{"compound": "Bi1 Br2 F2 Na1", "space_group": "P4mm", "system": "+1% biaxial strain in the (001) plane", "method": "SevenNet-l3i5 (machine-learned potential)", "volume [Å³ per atom]": 19.9}
{"compound": "Cd1 P2 S6 Zn1", "system": "atomically thin sheet, -2% biaxial strain in its plane", "method": "PET-OMat-S (machine-learned potential)", "energy relative to the unstrained cell [meV/atom]": 6.894, "mean in-plane stress, positive in tension [N/m]": -1.761}
{"compound": "MoAs2", "space_group": "I4/mmm", "method": "vdW-DF-C09", "calculated band gap [eV]": 0.00, "experiment": "MoAs2 (C2/m): band gap 0 eV (a metal, no gap)"}
{"compound": "B20 CoSi", "space_group": "P213", "method": "GGA-PBE", "volume [Å³ per atom]": 10.8}
{"compound": "Cd1 S1 Se1 Zn1", "space_group": "P3m1", "method": "rSCAN", "calculated smallest direct gap [eV]": 1.006, "experiment": "Cd0.5Zn0.5S0.5Se0.5 (wurtzite, P63mc): band gap 2.43 eV (film, 300 K, optical transmission)"}
{"compound": "Mo1 S2 Te2 V1", "space_group": "P3m1", "method": "PBE+D3(BJ)", "volume [Å³ per atom]": 20.4}
{"compound": "Br2 Cu1 F2 Sb1", "space_group": "P4mm", "method": "PBE+D3", "calculated band gap [eV]": 0.00}
{"compound": "hafnium(III) nitride (HfN)", "space_group": "P-6m2", "method": "RPBE", "longitudinal speed of sound in a polycrystal [km/s]": 5.593, "transverse speed of sound in a polycrystal [km/s]": 3.195, "elastic Debye temperature [K]": 457.4, "experiment": "HfN (B1, Fm-3m): Debye temperature 421 K (calorimetric, computed per mole of metal atoms only, low-temperature specific heat)"}
{"compound": "Al3 As3 Ga2 P2", "space_group": "Imm2", "method": "HSE06@PBE", "calculated band gap [eV]": 1.98}
{"compound": "copper chromium disulfide (CuCrS₂)", "space_group": "R-3m", "method": "GGA-PBE", "largest spin moment on one atom [μB]": 2.964, "experiment": "CuCrS2 (R3m): ordered moment 2.37 μB (for Cr, by neutron diffraction)"}
{"compound": "Cu2SnS3", "space_group": "Cm", "system": "Cm order", "method": "GGA-PBEsol", "volume [Å³ per atom]": 19.6, "experiment": "Cu2SnS3 (Cc): volume 20.11 Å³/atom (diffraction)"}
{"compound": "Mo1 W1", "space_group": "I4₁/amd", "method": "PET-OMat-S (machine-learned potential)", "volume [Å³ per atom]": 16.0}
{"compound": "O6 Pb1 Sr1 Ti2", "space_group": "Pmm2", "method": "WC", "remark": "doubtful: it includes the strain energy of another functional's geometry", "formation energy [eV per atom]": -2.77}
{"compound": "Be2 Pt1 Ru1", "space_group": "P4/mmm", "system": "at 4 GPa", "method": "GGA-PBE", "density of states within about 0.2 eV of the Fermi level [states/eV per atom]": 0.580, "mean Fermi velocity [10⁵ m/s]": 5.046}
{"compound": "ZnSnBr6", "system": "sheet", "method": "GGA-PBEsol", "calculated band gap [eV]": 2.08}
{"compound": "elemental silicon (Si)", "space_group": "P6₃/mmc", "method": "GGA-PBEsol", "volume [Å³ per atom]": 14.0, "experiment": "Si (Fd-3m): volume 20.02 Å³/atom (diffraction)"}